TiMo5 (P-3m1) by hybrid DFT (HSE06) → formation energy -0.1 eV per atom
ε-Fe, biaxial ε∥ = -1.5%, (11-20) plane by PET-OMat-S (machine-learned potential) → volume 10 Å3/atom; vs experiment: unstrained Fe (Im-3m): volume = 11.84 Å³/atom (diffraction)
NbReSe2Te2 (P3m1) by r2SCAN+rVV10 → mass density 8.006 g/cc, mean distance to the closest neighbouring atom 2.624 angstrom, unit cell dimension a 3.541 angstrom, c-axis lattice parameter 13.22 angstrom, average nearest-neighbor distance at the 6-coordinate Re site 2.611 angstrom
CoNiW2P4 (P-3m1) by SevenNet-l3i5 (machine-learned potential) → formation energy -0.5 eV per atom
Ba2Cu3AgO4 (C2/m), -1% uniaxial strain along [010] by PET-OMAD-S (machine-learned potential) → strain energy per atom 0.426 meV atom⁻¹, uniaxial stress (+ tensile, − compressive) -0.834 GPa
CsLiCdSe2 (I-4m2) by PET-OMat-S (machine-learned potential) → B0 21 GPa
Sm2CuAl (P4/mmm) by DFT (PBEsol) → mass density 7.035 g/cc, mean distance to the closest neighbouring atom 3.072 angstrom, average distance from Cu to its 8 nearest neighbors 3.034 angstrom
Sn3Ge2 (Imm2) by DFT (PBEsol) → formation energy 0.0 eV per atom
RbK4AuAs2 (R-3m) by WC (remark: doubtful: it includes the strain energy of another functional's geometry) → formation energy -0.4 eV per atom
YNi2SiP (I4mm) by hybrid DFT (HSE06) (remark: without LO-TO splitting) → highest optical phonon frequency at Γ 415 cm^-1
PdAuZn (I4mm), biaxial ε∥ = +0.75%, (001) plane by PET-OMAD-S (machine-learned potential) → volume 15 Å3/atom
TaAgGa (P4/nmm), on the lattice of VAgGa by DFT (r2SCAN) → mean distance to the closest neighbouring atom 2.673 angstrom, average nearest-neighbor distance at the 9-coordinate Ta site 2.726 angstrom
Ba2SH2 (P-3m1) by hybrid DFT (HSE06) → calculated Eg^dir 3.491 eV
Cd3PCl3 (Pm) by hybrid DFT (HSE06) (remark: without LO-TO splitting) → highest optical phonon frequency at Γ 352 cm^-1
ScZrSi2As2 (P4mm) by hybrid DFT (HSE06) → volume 18 Å3/atom
Sr2ZnTe2F2 (P-4m2) by hybrid DFT (HSE06) → formation energy -2.4 eV per atom
Hg3SSe2 (P3m1), -1.6% strain applied along the [11-20] axis by DFT (r2SCAN) → mean lateral strain ε_lat 0.599 %
Ga2AlB2N5 (R3m) by DFT (PBEsol) → static dielectric constant 11
TiRhAg2 (I4/mmm) by OFR2 → density of states within about 0.2 eV of the Fermi energy 0.433 states/eV per atom, mean Fermi velocity ⟨vF⟩ 3.922 10⁵ m/s
Hg3PI3 (Pm) by DFT (r2SCAN) → electron effective mass m* 0.14 mₑ
FePtMnNi5 (P4/mmm) by DFT (r2SCAN) → min. optical phonon freq. at Γ (imag. as negative) 114.6 cm^-1
Pt3Au2 (P-3m1), +1% biaxial strain in the (11-20) plane by DFT (PBEsol) → density of states within about 0.2 eV of the Fermi energy 0.957 states/eV per atom, strain energy per atom 3.096 meV atom⁻¹, half-trace of the in-plane stress tensor (compression negative) 3.196 GPa
SrTiF5 (C2/c) by DFT (PBEsol) → G_VRH 24.21 GPa, aggregate Young's modulus Y (VRH) 64.66 GPa, highest Γ-point phonon frequency of the simulation cell 569.7 cm^-1, maximum atom-resolved spin moment 0.734 Bohr magnetons, Poisson's ratio νH in the Hill approximation 0.336, isotropic aggregate VP 5.402 km/s
RbVCl6 (R-3) by hybrid DFT (HSE06) → calculated VBM–CBM gap 2.0 eV
ScTaO4 (P2/c), using the ScBiO4 cell parameters by DFT (r2SCAN) → static dielectric constant 35
KMg2Cd2P3 (R-3m) by DFT (PBEsol) → Debye temperature (elastic) 323.6 K
Ag2In2SnSb (P-4m2) by rVV10 → calculated VBM–CBM gap 0.0 eV
CaGeP2 (I-42d) by PET-OMAD-S (machine-learned potential) → formation energy -0.5 eV per atom
InAl3Se4 (P6_3mc), at 1.5 gigapascals by HSE06+D3(BJ) → calculated VBM–CBM gap 1.4 eV
Cu2HgSnTe4 (I-42m), biaxial ε∥ = +1.5%, (001) plane by PET-MAD-S 1.6 (machine-learned potential) (remark: without LO-TO splitting) → highest optical phonon frequency at Γ 180 cm^-1
RbAgH3 (I4/mmm) by PET-OMat-S (machine-learned potential) → B0 12 GPa
Li4ZnCuAl2 (Cmmm) by vdW-DF-cx → density of states within about 0.2 eV of the Fermi energy 0.300 states/eV per atom